{"formula": "L10 NiFe", "sg": "P4/mmm", "case": "(110) surface, 5.3 Å film", "xc": "DFT-PBEsol", "DOS within ~0.2 eV of EF [states/eV per atom]": 1.028, "spin polarization near EF [%]": -58.01, "maximum atom-resolved spin moment [μ_B]": 2.923}
{"formula": "(1 0 0)-oriented TaNbN₂ surface", "sg": "Imm2", "case": "8.8 Å slab", "xc": "DFT (LDA)", "WF [eV]": 4.51}
{"formula": "In", "case": "(0001) film, about 8 Å thick, with Al for the outermost In", "xc": "DFT-PBE", "computed Eg [eV]": 0.00}
{"formula": "(112̄0)-oriented wurtzite CdS surface", "case": "6.2 Å slab", "xc": "PET-OMat-S (machine-learned potential)", "surface formation energy [J/m2]": 0.34}
{"formula": "CdMgBr2I2", "sg": "Pmm2", "case": "S substituting for I (next to 2 Cd), 1 in 8", "xc": "PBE+D3(BJ)", "net spin magnetic moment per cell [μ_B]": 0.985, "maximum atom-resolved spin moment [μ_B]": 0.437}
{"formula": "Os₂Ru₂GeSn₃", "sg": "P1", "xc": "DFT-PBEsol", "ΔHf [eV atom⁻¹]": 0.13}
{"formula": "CaSi₂", "sg": "Fddd", "lab value": "CaSi2 (P-3m1): volume = 22.25 Å³/atom (diffraction)", "xc": "PET-OMAD-S (machine-learned potential)", "volume per atom [Å^3/atom]": 19.9}
{"formula": "(0 1 0)-oriented Ca₂PtZn surface", "sg": "Amm2", "case": "8.4 Å slab", "xc": "DFT-PBE", "⟨dNN⟩ [Å]": 2.735, "slab thickness between the outermost nuclei [Å]": 6.481, "shortest interatomic distance [Å]": 2.533}
{"formula": "(1 1 0)-oriented zinc-blende SiGe surface", "case": "film thickness: 15.7 Å, termination: H", "xc": "DFT-PBEsol", "ionization energy [eV]": 4.41}
{"formula": "(0 1 0)-oriented GaAl₂AsSb₂ surface", "sg": "Imm2", "case": "12.7 Å slab", "xc": "DFT-PBE", "remark": "doubtful: it includes the strain energy of another functional's geometry", "surface formation energy [J/m2]": 0.56}
{"formula": "anatase HfO2", "sg": "I41/amd", "case": "(001) surface, 10.5 Å film", "lab value": "HfO2 (phase not stated): electron affinity = 2.5 eV", "xc": "HSE06@PBE", "electron affinity (EA) [eV]": 1.64}
{"formula": "(1 0 0)-oriented ZnCl₂ surface", "sg": "Pna2₁", "case": "12.8 Å slab", "xc": "HSE06@PBE", "ionization energy [eV]": 8.19}
{"formula": "(0 0 1)-oriented RuIn₃ surface", "sg": "P4₂/mnm", "case": "7.2 Å slab", "xc": "DFT-r2SCAN", "⟨dNN⟩ [Å]": 2.675, "slab thickness between the outermost nuclei [Å]": 6.889, "shortest interatomic distance [Å]": 2.615}
{"formula": "YNi2Si2", "sg": "I4/mmm", "case": "Al substituting for Ni, 1 in 10", "xc": "MACE-MPA-0 (machine-learned potential)", "substitution energy [eV]": 0.71}
{"formula": "AgCuAl", "sg": "Imm2", "xc": "MACE-MPA-0 (machine-learned potential)", "compression modulus [GPa]": 98}
{"formula": "In₂Ga₃As₅", "sg": "Cm", "case": "Pb_{In} defect (site 1 of 2), substitution level 1/6", "xc": "DFT-PBEsol", "remark": "doubtful", "substitution energy [eV]": 1.12}
{"formula": "TaWMo", "sg": "P3m1", "case": "neutral V_{Mo} defect, supercell of 27 atoms", "xc": "DFT-PBE", "mean radial shift ⟨Δr⟩ of the defect's first neighbours (negative if inward) [Å]": -0.049, "maximum displacement of a host atom from its unrelaxed position [Å]": 0.147}
{"formula": "Cd₃ZnS₄", "sg": "Pmm2", "xc": "DFT-PBEsol", "ΔHf [eV atom⁻¹]": -0.67}
{"formula": "AuCuSn₂", "sg": "P3̄m1", "xc": "DFT-PBEsol", "volume per atom [Å^3/atom]": 20.3}
{"formula": "(0 1 0)-oriented NaBiS₂ surface", "sg": "Fdd2", "case": "5.8 Å slab", "xc": "DFT-PBE", "electron affinity (EA) [eV]": 3.88}
{"formula": "L10 AgPd", "sg": "P4/mmm", "xc": "DFT-PBE", "DOS within ~0.4 eV of EF [states/eV per atom]": 0.543, "polycrystalline shear modulus in the Voigt-Reuss-Hill approximation [GPa]": 38.77, "isotropic Young's modulus in the Voigt–Reuss–Hill (VRH) scheme [GPa]": 105.5, "ΔH_mix from the Fm3̄m end members Ag and Pd [meV per atom]": -39.07, "polycrystalline Poisson's ratio ν (Hill average)": 0.360, "polycrystalline longitudinal sound velocity [km/s]": 4.063}
{"formula": "ScInAl₂N₄", "sg": "P3m1", "case": "neutral In_{Sc} defect, supercell of 32 atoms", "xc": "DFT-HSE06", "computed width of the largest electronic gap close to EF [eV]": 2.578, "computed HOMO-LUMO gap [eV]": 2.578}
{"formula": "(0 1 0)-oriented Ti₃CN₂ surface", "sg": "Immm", "case": "4.2 Å slab", "xc": "DFT (LDA)", "DOS within ~0.2 eV of EF [states/eV per atom]": 0.433}
{"formula": "diamond-cubic Ge", "xc": "mBJ", "computed Eg [eV]": 0.40}